DFT results

eulytite-type Bi₄Ge₃O₁₂ was studied in r2SCAN meta-GGA, where its lattice thermal conductivity in its best direction at 300 K by the Boltzmann equation in r2SCAN equals 1.93 W/(m K).
Y₄ZnTe₃ (space group Pm3̄m, cubic) was studied in r2SCAN+rVV10, where its shear modulus equals 32 GPa and its Young's modulus equals 83 GPa.
The (103) surface of BaFe2As2 (space group I4/mmm) was studied in r2SCAN meta-GGA, where its surface energy equals 0.70 J/m².
Within r2SCAN meta-GGA, KTaF6 (space group P42/mcm) is found to have a volume of 16.8 Å³ per atom.
Within PBE0, of the electrons alone, at long wavelengths, BaLu₂O₄ (space group Cmcm, orthorhombic) is found to have a birefringence of 0.063 and a refractive index of 1.959.
Tl2Ti2O5 (space group C2/m) was studied in HSE06 hybrid DFT, where its theoretical band gap equals 3.26 eV.
Within r2SCAN meta-GGA, SrMgAg₂ (space group Pnma, orthorhombic) is found to have an energy of formation of -0.22 eV per atom.
α-LiAlO₂ (space group R3̄m, rhombohedral) was studied in full matrix elements in PBEsol, on HSE06's bands, where its electron mobility from full matrix elements equals 150 cm²/(V s).
LiMnTiO₄ (space group Imma, orthorhombic) was studied in r2SCAN+U with independent particles and r2SCAN+U's gap, at long wavelengths, where its long-wave birefringence by independent particles equals 0.278 and its long-wave refractive index by independent particles equals 2.30.
La4Ga3Ge (space group Pmm2) was studied in r2SCAN meta-GGA, where its density equals 6.24 g/cm³, its energy above competing phases equals 15 meV/atom, its cohesive energy equals 4.29 eV/atom and its states at Fermi level equals 0.62 per eV per atom.
Within the Bethe-Salpeter equation (on r2SCAN's bands, from G0W0's gap), rock-salt BaPo is found to have a theoretical photon energy of the first bright exciton (counted from G0W0's gap) of 3.04 eV.
Within r2SCAN meta-GGA, Lu₂ZrO₅ (space group C2/c, monoclinic) (temperature: 300) is found to have a lattice thermal conductivity along c at 300 K by the Boltzmann equation in r2SCAN of 5.39 W/(m K).
Fe₅B₆ (space group Cmmm, orthorhombic) was studied in r2SCAN meta-GGA, where its density equals 6.62 g/cm³, its energy above competing phases equals 53 meV/atom, its cohesive energy equals 5.67 eV/atom and its states at Fermi level equals 0.47 per eV per atom.
Within r2SCAN meta-GGA, the PdBi(101̄1) surface (space group P6₃/mmc, hexagonal) is found to have a surface energy of 0.77 J/m².
Within r2SCAN, from the Fermi surface, Pt₅Se₄ (space group I4/m, tetragonal) is found to have a mean plasma frequency of 3.36 eV.
Within HSE06 hybrid DFT, Ba₂BiNbO₆ (space group R3̄, rhombohedral) is found to have a theoretical band gap of 3.15 eV. In the lab, Ba2BiNbO6 (double perovskite, R-3) shows a band gap of 2.8 eV (film, 300 K, UV-vis-NIR absorption).
Within OFR2, V₂Cu (space group P2₁/m, monoclinic) is found to have a volume of 12.4 Å³ per atom.
BeSnP₂ (space group I4̄2d, tetragonal) was studied in strained cells' levels (r2SCAN, without spin-orbit coupling), where its holes' deformation potential equals 2.3 eV.
Within Boltzmann equation in r2SCAN, Cu2HgSiTe3Se (space group Cm) is found to have a share of the lattice thermal conductivity that is tunnelling between modes at 300 K by the Boltzmann equation in r2SCAN of 5.13 %, a ratio of the best direction's lattice thermal conductivity to the worst's at 300 K by the Boltzmann equation in r2SCAN of 1.21, a lattice thermal conductivity in its worst direction at 300 K by the Boltzmann equation in r2SCAN of 1.45 W/(m K), a mean width of the phonons, as a share of their frequency, at 300 K by the Boltzmann equation in r2SCAN of 3.31 % and a mean lattice thermal conductivity at 300 K by the Boltzmann equation in r2SCAN of 1.65 W/(m K).
MgMn₂ (space group P6₃/mmc, hexagonal) was studied in r2SCAN meta-GGA, where its largest atomic moment equals 3.72 μB, its magnetisation equals 0.00 T, its size of the spin polarisation at Fermi level equals 0.00 % and its lead of parallel spins over the best other order equals -230 meV per magnetic atom.
SrAu₃Al₄ (space group P4/mmm, tetragonal) was studied in r2SCAN meta-GGA, where its density equals 8.10 g/cm³, its energy above competing phases equals -1 meV/atom, its cohesive energy equals 3.92 eV/atom and its states at Fermi level equals 0.37 per eV per atom.
Within r2SCANh, Sr₄Ta₂O₉ (space group P3̄c1, trigonal) is found to have a net moment of 0.00 μB per atom.
Within DD-r2SCANH with spin-orbit coupling, Cu₂InAlTe₄ (space group I4̄2m, tetragonal) is found to have a theoretical band gap of 0.99 eV.
Within Meep, on r2SCAN+U with the gap of HSE06, Mn2CrSbO6 (space group R3) is found to have a wire-grid extinction ratio at 248 nm of 7.8 dB and a wire-grid transmittance at 248 nm of 74 %.
KSrCu₂Te₄ (space group I4mm, tetragonal) was studied in r2SCAN+rVV10, for the best-conducting or the mean polarisation, where its energy of the lowest plasmon for the best-conducting or the mean polarisation equals 2.26 eV.
Within Meep, on r2SCAN, BaPtSi (space group P2₁3, cubic) is found to have a wire-grid extinction ratio at 365 nm of 21.1 dB and a wire-grid transmittance at 365 nm of 64 %.
Within r2SCAN meta-GGA, the eta2-CuAl(101̄) surface is found to have a work function of 4.41 eV.
Within r2SCAN with independent particles and HSE06's gap, Ga₂SiTe (space group I4̄2d, tetragonal) (gap: HSE06, wavelength: 2000, thickness: 500) is found to have a spread of the onset of absorption between polarisations of 0.10 eV, an absorption coefficient at 2000 nm of 0.00 per μm, a limiting solar efficiency of a film 500 nm thick of 21.9 % and an electronic permittivity by independent particles of 11.51.
Within r2SCAN meta-GGA, Ba₃O (space group Cmme, orthorhombic) is found to have a density of 3.20 g/cm³, an energy above competing phases of 19 meV/atom, a cohesive energy of 3.61 eV/atom and a states at Fermi level of 0.82 per eV per atom.
CuGaGeTe₄ (space group I4̄, tetragonal) was studied in phonons at Γ and the response to a field (r2SCAN), where its static permittivity, as AMSET was given it equals 14.9 and its polar phonon's effective energy equals 20 meV.
Sc₂Se₂S (space group C2/m, monoclinic) was studied in r2SCAN meta-GGA, where its lattice thermal conductivity in its best direction at 300 K by the Boltzmann equation in r2SCAN equals 4.52 W/(m K) and its share of the lattice thermal conductivity in r2SCAN at 300 K that is left in grains of 50 nm equals 57.9 %.
Within Boltzmann equation in r2SCAN, high-temperature clinoenstatite (MgSiO₃) (space group C2/c, monoclinic) is found to have a share of the lattice thermal conductivity that is tunnelling between modes at 300 K by the Boltzmann equation in r2SCAN of 7.44 %, a ratio of the best direction's lattice thermal conductivity to the worst's at 300 K by the Boltzmann equation in r2SCAN of 1.93, a lattice thermal conductivity in r2SCAN at 300 K in the worst direction of 6.26 W/(m K), a mean width of the phonons, as a share of their frequency, at 300 K by the Boltzmann equation in r2SCAN of 1.50 % and a mean lattice thermal conductivity at 300 K by the Boltzmann equation in r2SCAN of 8.42 W/(m K). In the lab, MgSiO3 (enstatite, Pbca) shows a thermal conductivity of 4.47 W/(m K) (293 K).